{"formula": "BiSbGa₂Te₆", "sg": "Pm", "xc": "PBE+D3(BJ)", "mean density of states in a window of roughly ±0.2 eV centred on E_F [states/eV per atom]": 0.364}
{"formula": "diindium trisulfide (In₂S₃)", "sg": "R3̄c", "xc": "MACE-MPA-0 (machine-learned potential)", "remark": "without LO-TO splitting", "highest optical phonon frequency at Γ [cm⁻¹]": 311, "lab value": "In2S3 (beta, I41/amd): highest zone-centre phonon 368 cm⁻¹ (300 K, Raman)"}
{"formula": "ordered HgTe₀.₅S₀.₅", "sg": "R3̄m", "xc": "PBEsol", "remark": "doubtful", "average electron speed at the Fermi level [10⁵ m/s]": 7.787}
{"formula": "Nb₃CoS₆", "sg": "P6₃22", "case": "-1.5% (0001) biaxial strain", "xc": "LDA", "calculated energy gap [eV]": 0.0, "lab value": "unstrained Nb3CoS6 (P6322): band gap 0 eV (metallic, no gap)"}
{"formula": "Al₆CuPt₂", "sg": "I4/mmm", "xc": "PBE", "lattice parameter along the a axis [Å]": 4.160, "length of lattice vector c [Å]": 17.77, "crystal density [g/cc]": 6.649, "average nearest-neighbor distance [Å]": 2.543, "shortest center-to-vertex distance in the Cu coordination polyhedron [Å]": 2.522, "maximum distance from Cu to its first-shell neighbors [Å]": 2.522}
{"formula": "RuNbN₂", "sg": "P6̄", "case": "pressure: 4.5 GPa", "xc": "vdW-DF", "mean density of states in a window of roughly ±0.4 eV centred on E_F [states/eV per atom]": 0.612}
{"formula": "InAl3Sb4", "sg": "P-4m2", "xc": "PET-MAD-S 1.6 (machine-learned potential)", "Hill shear modulus [GPa]": 24.46, "Young's modulus E in the Hill approximation [GPa]": 62.87, "C11 [GPa]": 87.34, "C12 [GPa]": 21.73, "C13 [GPa]": 37.78, "C33 [GPa]": 69.88}
{"formula": "ordered AlP₀.₅As₀.₅", "sg": "Pmn2₁", "xc": "r2SCAN", "remark": "doubtful", "average electron effective mass [m_e]": 0.32}
{"formula": "H₂MnO₂", "case": "nanosheet, in-plane ε_xx = ε_yy = +1%", "xc": "PW91", "calculated energy gap [eV]": 1.0}
{"formula": "germanium(II) fluoride (GeF₂)", "sg": "Pnma", "case": "biaxially strained by +3% in the (010) plane, cell otherwise fixed", "xc": "PBE0@PBE", "calculated direct gap E_g,dir [eV]": 6.342}
{"formula": "WHfTaC₃", "sg": "I4mm", "xc": "PBE", "calculated energy gap [eV]": 0.0}
{"formula": "K₃SbAs₂Cl₂", "sg": "Fmm2", "case": "pressure: 3 GPa", "xc": "PBEsol", "remark": "doubtful", "mean density of states in a window of roughly ±0.2 eV centred on E_F [states/eV per atom]": 0.175}